Computed values

Formula & Space group & Case & experiment & Theory & Result \\
\hline
trigonal Ag2Cu7 & P-31m & - & - & hybrid DFT (HSE06) & computed bandgap 0.00 eV \\
monoclinic CoRu4WNb2 & C2/m & - & - & PET-OMat-S (machine-learned potential) & G_VRH 90.80 GPa; E_Hill 242.7 GPa; Poisson's ratio ν_H in the Hill approximation 0.337; speed of sound (longitudinal, polycrystalline) 5.620 km/s; v_t (polycrystal) 2.788 km/s; Debye temperature from elastic constants 379.4 K \\
vacancy-ordered double perovskite cesium hexachlorostannate & - & - & a = 10.355 Å (powder, diffraction) & DFT (r2SCAN) & mass per unit volume 3.468 g cm⁻³; ⟨d_NN⟩ 2.731 Å; a-axis lattice constant 10.46 Å; mean distance between the cesium site and the 12 closest atoms 3.701 Å \\
Zr5SSe5Te4 & P3m1 & - & - & r2SCAN+D3(BJ) & computed bandgap 0.00 eV \\
hexagonal dinickel germanide & P63/mmc & +1.6% uniaxial strain along [11-20], other dimensions held & - & DFT-LDA & density of states within about 0.2 eV of the Fermi energy 0.630 states/eV per atom \\
rhombohedral Bi8AuPt3 & R-3 & - & - & DFT (PBEsol) & density of states within about 0.4 eV of the Fermi energy 0.396 states/eV per atom \\
monoclinic Mn3AgNi & Cm & - & - & DFT (PBEsol) & net magnetization 2.22 μB per atom \\
rutile tin dioxide & P42/mnm & - & volume 11.92 Å³/atom (diffraction) & DFT (r2SCAN) & mean atomic volume 12.1 A^3/atom \\
TaV2Si6 & C222 & at 7.5 GPa & - & PBEsol+DMFT & maximum long-time d-shell magnetic moment in the paramagnetic phase 0.199 μB; largest equal-time local magnetic moment of any d shell 1.825 μB; effective mass enhancement 1.149 \\
trigonal MnTiTe4 & P-3m1 & +3% biaxial strain in the (0001) plane & - & LDA (VWN) & net magnetization 0.45 μB per atom \\
rhombohedral InZnPTe & R3m & - & - & AM05 & computed bandgap 0.58 eV \\
orthorhombic Hg2PbSTe2 & Imm2 & - & - & PET-OMat-S (machine-learned potential) & mean atomic volume 36.7 A^3/atom \\